Simulation summary

According to DFT (LDA), an arsenic-for-selenium substitution (As_Se) (site 6 of 7) in W3MoSSe7 (space group No. 6) (1 in 14) (remark: doubtful: it includes the strain energy of another functional's geometry) has an energy of substitution of 1.49 eV.

At the DFT-r2SCAN level, scandium(III) telluride (Sc2Te3) (space group No. 11) shows a mean atomic volume of 30.7 A^3/atom. Experiment gives Sc2Te3 (Fddd) a volume of 29.41 Å³/atom (298 K, diffraction).

According to SevenNet-l3i5 (machine-learned potential), a neutral B interstitial in Y2CuCo3Ge4 (space group P-4m2) (30-atom cell, from the pure elements) has a defect formation enthalpy ΔHf of 0.83 eV.

At the DFT-r2SCAN level, a neutral hafnium vacancy defect (Vac_Hf) (14-fold site) in Hf4O (space group No. 148) (30-atom cell) shows an average outward displacement of the defect's nearest neighbors of 0.137 Å and a displacement d_max of the most displaced host atom of 0.158 Å.

According to optB88-vdW, a bismuth-for-silicon substitution (Bi_Si) in Ta4SiSe8 (space group No. 216) (1 in 4) has a density of states N(E) averaged over approximately EF ± 0.4 eV of 0.553 states/eV per atom.

At the DFT-HSE06 level, MgCd3Zn2Te2Se4 (space group No. 8) shows a mean interatomic distance between selenium and its 4 nearest neighbouring atoms of 2.596 Å and a mean interatomic distance between tellurium and its 4 nearest neighbouring atoms of 2.763 Å.

At the PET-OMAD-S (machine-learned potential) level, GeSi7C7Sn (space group R3m) shows a GH of 90.85 GPa, a Young's modulus (Voigt–Reuss–Hill average) of 231.2 GPa, an elastic tensor component C11 of 324.3 GPa, an elastic tensor component C12 of 85.41 GPa, an elastic tensor component C13 of 97.47 GPa and an elastic tensor component C33 of 312.7 GPa.

According to optPBE-vdW, a (101)-oriented MgLa2Cu2 surface (space group No. 127) (3.5 Å film) (remark: doubtful: it includes the strain energy of another functional's geometry) has a surface energy of 1.08 J m-2.